Computed values

formula, space group, case, method, remark, result, observed
hafnium tritelluride, P21/m, -, r²SCAN+rVV10, -, "barrier to sliding 2.53 meV/Å²; barrier to sliding, at the harder gap if there are two 2.53 meV/Å²", -
La2NiSb, Pnma, -, r²SCAN+rVV10, -, largest atomic moment 0.06 μB; magnetisation 0.00 T; size of the spin polarisation at Fermi level 0.0 %; lead of parallel spins over the best other order -22 meV per magnetic atom, -
TbCuS2, P21/c, -, r2SCAN meta-GGA, -, density 6.38 g/cm³; energy above competing phases -20 meV/atom, -
Na3TaI2F6, P-3, -, r²SCAN+rVV10, -, calculated least direct gap 3.79 eV, -
PdBi, P63/mmc, (11-22) surface, "learned potential, on a structure that it relaxed and DFT didn't", -, "adsorption energy of H by a learned potential, which relaxed the structure 0.12 eV; adsorption energy of O by a learned potential, which relaxed the structure 1.59 eV; adsorption energy of H less that of O by a learned potential, which relaxed the structure -1.47 eV", -
"HF with added CF₃CO₂H (20000 Pa, 215 °C)", -, -, "PySCF (B3LYP, small basis)", "the pressure is the additive's, beside 1,000 Pa of HF", helper's share of the nitride's rate 0.99; helper's saddle energy on oxide 0.11 eV; log10 of the nitride's etch rate in nm/min -0.69; log10 of the selectivity for nitride 3.95, -
Ca2PbI6, P-31m, -, a fit to the RPA's screening (on r²SCAN's bands), -, inverse range of the screening 1.14 Å⁻¹, -
LiBeAs(001) surface, P4/nmm, -, r²SCAN+rVV10, -, surface energy 0.5 J/m2, -
NaIrS2, R-3m, interstitial H, "the study of a defect (r²SCAN, against HSE06's band edges)", -, "defect's formation energy in mid-gap, under the growth that favours it 2.01 eV; formation energy of interstitial H⁺ at the valence-band top 0.93 eV", -
Na2Ca3S4, R-3m, -, r2SCAN meta-GGA, -, energy of formation -2.0 eV/atom, -
Mg8Os3SiH18, Cmmm, -, r2SCAN meta-GGA, -, density 4.74 g/cm³; energy above competing phases 5 meV/atom; cohesive energy 3.20 eV/atom, -
CuS, P-3m1, -, r2SCAN meta-GGA, -, energy of formation -0.2 eV/atom, CuS (P63/mmc): formation enthalpy = -53.1 kJ/mol (298 K)
MgScAlO4, P2/m, -, r2SCAN meta-GGA, -, net moment 0.0 μB/atom, -
"annealed (1188 °C, 0.001 s) Si stack of 32 nm with P at 4×10²⁰ per cm³ atop a substrate with In at 5×10¹⁷ per cm³", -, -, our DFT code (PBEsol), -, sheet resistance 161 Ω/sq; active dopant at the surface 31.9 10¹⁹ cm⁻³, -
strontium trisulfide, P-421m, -, r²SCAN+rVV10, -, volume 22 Å³/atom, -
K2CdI2F2, I4/mmm, -, rev-vdW-DF2, -, density 4.28 g/cm³; energy above competing phases 1 meV/atom, -
SiH2Cl2 in a process run at 160 °C, -, -, B3LYP-D3(BJ) saddle energies with OrbMol vibrations in transition-state theory, -, log10 of the selectivity for oxide -5.57, -
CsNaCO3, C2221, -, r2SCAN meta-GGA, -, volume 17 Å³/atom, -
H-lanthanum orthoborate, P21/m, -, r²SCAN+rVV10, -, density 5.18 g/cm³; energy above competing phases 21 meV/atom; cohesive energy 7.18 eV/atom, "density = 5.12 g/cm³ (high-temperature monoclinic, X-ray density)"
Th2Zn, I4/mcm, -, GGA-PBE, -, volume 27 Å³/atom, volume = 27.33 Å³/atom (diffraction)
CaTbAl4, P-3m1, -, BEEF-vdW, -, energy of formation -0.4 eV/atom, -
LaZrAs(001) surface, I4/mmm, -, PET-MAD, -, "transition-state energy for splitting N2 by a learned potential, which relaxed the structures 1.89 eV; adsorption energy of whole N2 by a learned potential, which relaxed the structures -0.82 eV; energy of N2's fragments side by side by a learned potential, which relaxed the structures 0.24 eV", -
AcPaO4, R-3m, -, r²SCAN+rVV10, -, volume 15 Å³/atom, -
Li2Mg3F8, C2/m, -, r2SCAN meta-GGA, -, energy of formation -3.6 eV/atom, -
complex of one Al impurity and an adjacent vacancy (CN = 4 vacant site) in polar-phase HfO2 with Δμ(O) = −3 eV, -, -, "Our DFT code (r²SCAN, Freysoldt)", Fermi level 2 eV below the conduction edge, formation energy 3.84 eV, -
CaAs2O6, P-31m, -, r²SCAN+rVV10, -, density-of-states mass of the electrons 0.48 mₑ; electron mass in the lightest direction 0.43 mₑ; electron mass in the heaviest direction 0.66 mₑ; electrons' distance to the next band at their edge 1.70 eV; density-of-states mass of the holes 17.35 mₑ; hole mass in the lightest direction 3.51 mₑ, -
Pb3Br2F4, P-3m1, -, r²SCAN+rVV10, -, volume 23 Å³/atom, -
β-trilithium nitride, -, -, r²SCAN+rVV10, -, calculated band gap 1.8 eV, Li3N (P6/mmm): band gap = 2.2 eV (300 K)
CaPd3, P63/mmc, interstitial hydrogen atom, r2SCAN meta-GGA, -, binding energy of one added H atom 0.83 eV; volume that one added H atom takes up 2.8 Å³; change of the cell's net moment with one H atom added 0.00 μB, -
RbNa2Ag3Sb2, R-3m, -, r²SCAN+rVV10, -, density 5.32 g/cm³; energy above competing phases -5 meV/atom; cohesive energy 2.63 eV/atom, -
CsIr2Si2, I4/mmm, -, "r²SCAN, harmonic", -, "lowest optical phonon at Γ (negative if imaginary) by r2SCAN 59 cm⁻¹; highest phonon at Γ without the LO shift by r2SCAN 372 cm⁻¹; lowest phonon among the waves that double the cell (negative if imaginary) by r2SCAN 29 cm⁻¹; most imaginary phonon (negative, or 0 if there is none) by r2SCAN 0 cm⁻¹; top of the phonon spectrum by r2SCAN 425 cm⁻¹; mean phonon frequency by r2SCAN 198 cm⁻¹", -
La4Cu2S3(10-13) surface, P-3m1, -, GGA-PBE, -, work function 3.3 eV, -